We ran r²SCAN+rVV10 on PdC10N2H8Cl4 [P-1, #2] and found that its volume is 13 Å³ per atom. As measured, PdC10N2H8Cl4 (P-1) has a volume of 13.29 Å³/atom (150 K, diffraction). We ran r2SCAN meta-GGA on InNb2Ti4 [C2/m, #12] and found that its volume is 18 Å³ per atom. We ran r2SCAN meta-GGA on YHfNi2P2 [P63/mmc] and found that its volume is 16 Å³ per atom. When C18H26N2O14S2 [P-1, #2] is calculated with r²SCAN+rVV10, the volume is 9 Å³ per atom. When LiAg3HfTe4 [P-43m] is calculated with r²SCAN+rVV10, the volume is 30 Å³ per atom. We ran r2SCAN meta-GGA on ZnNi4Zr [F-43m, #216] and found that its volume is 13 Å³ per atom. We ran r2SCAN meta-GGA on Zn5Mg7La [Imm2, #44] and found that its volume is 20 Å³ per atom. We ran r2SCAN meta-GGA on Al4GaRhY [P4/mmm, #123] and found that its volume is 18 Å³ per atom. We ran r2SCAN meta-GGA on TiNi4Ir [C2/m] and found that its volume is 12 Å³ per atom. We ran r²SCAN+rVV10 on Ba4As [Cm, #8] and found that its volume is 50 Å³ per atom. When BiPd4Ca2Sb3 [P-4m2, #115] is calculated with r2SCAN meta-GGA, the volume is 23 Å³ per atom. We ran r2SCAN meta-GGA on Y6FeSe2 [P-62m] and found that its volume is 25 Å³ per atom. We ran r2SCAN meta-GGA on La4InSi [P21/m] and found that its volume is 32 Å³ per atom. We ran r²SCAN+U on Ru4MnBa10O20 [I4/mmm, #139] and found that its volume is 15 Å³ per atom. We ran r2SCAN meta-GGA on Pt4IrRh5 [P4/mmm, #123] and found that its volume is 14 Å³ per atom. When SrIn2Ga2 [I4/mmm] is calculated with r2SCAN meta-GGA, the volume is 25 Å³ per atom. When Ga4NiCo2Y [R-3m, #166] is calculated with r2SCAN meta-GGA, the volume is 15 Å³ per atom. We ran r²SCAN+rVV10 on La3GeS2 [P-3m1, #164] and found that its volume is 27 Å³ per atom. We ran r²SCAN+U+rVV10 on Mn3CaCs4Cl12 [Im-3m, #229] and found that its volume is 27 Å³ per atom. We ran r2SCAN meta-GGA on ScMgIrCu [F-43m] and found that its volume is 16 Å³ per atom. We ran r2SCAN meta-GGA on Sn2Ti2Sc2O [I4/mmm, #139] and found that its volume is 19 Å³ per atom. We ran r2SCAN meta-GGA on Ba2InReO6 [Fm-3m] and found that its volume is 14 Å³ per atom. We ran r2SCAN meta-GGA on Ni2SbAs [Pbcm, #57] and found that its volume is 16 Å³ per atom. We ran r2SCAN meta-GGA on Rh3Sr5 [P6_3/mcm, #193] and found that its volume is 29 Å³ per atom.